Calculated properties

Crystal; Symmetry; Theory; Bulk modulus B0 [GPa]; experiment
Ag3SbS4; Pmn2_1; r2SCAN; 51; -
BeSnP2; I-42d; r²SCAN+rVV10; 81; -
La2Mo3O12 (lanthanum(III) molybdate); C2/c; r²SCAN+U; 59; -
Zr2Ag; I4/mmm; r2SCAN; 107; -
TaFe4Ir; F-43m; r2SCAN; 208; -
GeAsN3; P21; r2SCAN; 99; -
chalcopyrite copper aluminum selenide; I-42d; r2SCAN; 72; bulk modulus 84 GPa (chalcopyrite)
CsHg2Br4; P1; r²SCAN+rVV10; 12; -
La3Si; Pnma; r2SCAN; 33; -
NaBa4Cd3; Pmmm; r2SCAN; 17; -
AgCd2InS4; Pmn2_1; r²SCAN+rVV10; 62; -
Ag2SiO3 (silver metasilicate); Cmc2_1; r2SCAN; 84; -
RuPSe; P2_1/c; r2SCAN; 164; -
Ga2S3 (digallium trisulfide); R-3c; r2SCAN; 97; Ga2S3 (Cc): bulk modulus 49 GPa (powder, high-pressure X-ray diffraction data of Lai et al.)
PbAlIO6; P312; r²SCAN+rVV10; 116; -
LaFeSi; P4/nmm; r2SCAN; 63; -
YHf3N4; Cmmm; PBEsol; 254; -
CaPd2As; Pnma; r2SCAN; 102; -
defect chalcopyrite manganese selenogallate; -; r²SCAN+rVV10; 42; bulk modulus 44 GPa (low-pressure tetragonal phase, high-pressure X-ray diffraction)
LiGaO2; Pna21; r2SCAN; 95; -
YIr3P; I4mm; r2SCAN; 225; -
CaGaP; Pnma; r²SCAN+rVV10; 60; -
CaBi2Ta2O9 (calcium bismuth tantalate); Cmc2_1; r2SCAN; 83; -
LiBeN; P2_1/c; r2SCAN; 99; -